Computed values

crystal & space group & case & theory & remark & result & experiment \\
\hline
ScBN$_2$ & No. 12 & - & MACE-MPA-0 (machine-learned potential) & - & E$_{form}$ -1.1 eV per atom & - \\
ZrGeSi4N8 & Pm & - & revPBE & doubtful: it includes the strain energy of another functional's geometry & energy of mixing ΔE$_{mix}$ (reference states: GeSi$_2$N$_4$ and ZrSi$_2$N$_4$, both in space group P21/m) 29.13 meV per atom & - \\
titanium orthosilicate (TiSiO$_4$) & No. 109 & (110)-oriented surface, film thickness 4.4 Å & PBE & - & surface energy σ 0.5 J/m² & - \\
AlInSbBi & No. 25 & - & PBE+D3 & - & electronic density of states near the Fermi level (within about 0.4 eV) 0.274 states/eV per atom & - \\
TiVSi$_4$ & No. 11 & point defect Cr$_{\mathrm{V}}$, 1 out of 4 & SevenNet-l3i5 (machine-learned potential) & - & substitution energy E$_{sub}$ 0.5 eV & - \\
alpha-Sr$_2$VO$_4$ & - & - & PBEsol & - & theoretical band gap 0.0 eV & Sr2VO4 (I4/mmm): band gap 0.2 eV (film, optical conductivity) \\
TiSi & Cmmm & (010) surface, 8.2 Å film & WC & doubtful: it includes the strain energy of another functional's geometry & surface energy σ 1.5 J/m² & - \\
GeSc2Te2S2 & I-4m2 & - & PBE & doubtful: it includes the strain energy of another functional's geometry & energy of mixing ΔE$_{mix}$ (reference states: GeSc$_2$Te$_4$ and GeSc$_2$S$_4$, both in space group I$\bar{4}$m2) 123.5 meV per atom & - \\
Si8C5Ge3 & P-4 & - & LDA & - & theoretical energy gap between occupied and unoccupied states 0.164 eV & - \\
TiBrCl (100) surface & No. 129 & film thickness 4.6 Å & HSE06 & - & largest single-site spin moment (m$_{max}$) 1.603 μ_B & - \\
NaLiAsPN4 & I-4 & (100) surface, 12.4 Å film & HSE06@PBE & - & theoretical smallest direct gap 2.255 eV & - \\
Au$_3$Bi$_3$In$_2$Sn & No. 156 & - & LDA & - & V/N 26 A^3/atom & - \\